With SevenNet-l3i5 (machine-learned potential), we obtain for BeZnO2 (I-42d) a volume per atom of 9.3 A^3/atom.

When unstrained HfO2 (P21/c) is measured, the volume is 11.53 Å³/atom (diffraction). With MS-B86bl, we obtain for orthorhombic-II hafnia ((001) in-plane biaxial strain of +1.2%) a volume per atom of 10.1 A^3/atom.

As measured, RuAl (Pm-3m) has a volume of 13.39 Å³/atom (diffraction). With r2SCAN meta-GGA, we obtain for RuAl (ruthenium aluminide) (P2/m) a volume per atom of 13.7 A^3/atom.

In experiments on La2O3 (Ia-3), the volume is 18.62 Å³/atom (diffraction). With r2SCAN meta-GGA, we obtain for hexagonal lanthana (P$\bar{3}$m1) a volume per atom of 16.4 A^3/atom.

In experiments on SiC (P3m1), the volume is 10.34 Å³/atom (diffraction). With PET-MAD-S 1.6 (machine-learned potential), we obtain for 21R-SiC (R3m) a volume per atom of 10.4 A^3/atom.

Experiment gives SiO2 (P3121) at ambient pressure a volume of 12.58 Å³/atom (diffraction). Calculations on SiO2 (Ibam) (at 6 GPa) with DFT-LDA yield a volume per atom of 10.1 A^3/atom.

With DFT (PBEsol), we obtain for intermetallic NbPd$_2$Al (P4/mmm) (pressurized to 8 GPa) a volume per atom of 14.3 A^3/atom.

Calculations on intermetallic TiIrRhPt (Pmmm) (uniaxial strain ε = +1.5% along [100]) with PET-OMAD-S (machine-learned potential) yield a volume per atom of 14.2 A^3/atom.

Calculations on intermetallic CaYPdAg (F$\bar{4}$3m) with HSE06 hybrid DFT yield a volume per atom of 23.1 A^3/atom.

Experiment gives unstrained NbS (P63/mmc) a volume of 15.42 Å³/atom (diffraction). Calculations on NiAs-type NbS (P63/mmc) (+3% biaxial strain in the (10-10) plane) with HSE06 hybrid DFT yield a volume per atom of 15.7 A^3/atom.

Calculations on GaAlB2N4 (R3m) (at 3 GPa) with r2SCAN meta-GGA yield a volume per atom of 8.3 A^3/atom.

With r2SCAN meta-GGA, we obtain for Be$_2$Mg$_2$Se$_3$Te (R3m) a volume per atom of 23.2 A^3/atom.

Calculations on SrCaZnTe3 (Cmcm) with r2SCAN meta-GGA yield a volume per atom of 32.2 A^3/atom.

As measured, VPd3 (I4/mmm) has a volume of 14.34 Å³/atom (diffraction). With HSE06 hybrid DFT, we obtain for intermetallic VPd$_3$ (Fmmm) (remark: doubtful) a volume per atom of 15.0 A^3/atom.

With PET-MAD-S 1.6 (machine-learned potential), we obtain for Ag$_2$Ga$_2$STe$_3$ (C2) a volume per atom of 28.2 A^3/atom.

With MS1, we obtain for ordered Mg$_{0.5}$Zn$_{0.5}$S (P3m1) (uniaxial strain ε = +2% along [1$\bar{1}$00]) a volume per atom of 21.5 A^3/atom.

Calculations on Ca$_2$MnSeO$_6$ (I4/m) with r2SCAN meta-GGA (remark: not the ground state) yield a volume per atom of 11.1 A^3/atom.

With r²SCAN+rVV10, we obtain for BiSb$_3$STe$_5$ (R3m) a volume per atom of 31.6 A^3/atom.

Calculations on intermetallic WNi$_6$Zn (P4/mmm) with PET-OMat-S (machine-learned potential) yield a volume per atom of 11.6 A^3/atom.

Calculations on Al$_2$NP (R3m) with DFT-LDA yield a volume per atom of 14.5 A^3/atom.

Calculations on K$_4$AuICl$_2$ (P2/m) with DFT (PBEsol) yield a volume per atom of 34.8 A^3/atom.

When KSnF3 (P-1) is measured, the volume is 19.00 Å³/atom (293 K, diffraction). Calculations on KSnF$_3$ (potassium trifluorostannate(II)) (P2$_1$/m) with DFT-LDA yield a volume per atom of 18.0 A^3/atom.

Calculations on Fr$_2$MnI$_4$Cl$_2$ (I4/mmm) with HISS yield a volume per atom of 40.6 A^3/atom.

Calculations on ordered Hf$_{0.5}$Ti$_{0.5}$Al (Cmmm) with HSE06 hybrid DFT yield a volume per atom of 17.5 A^3/atom.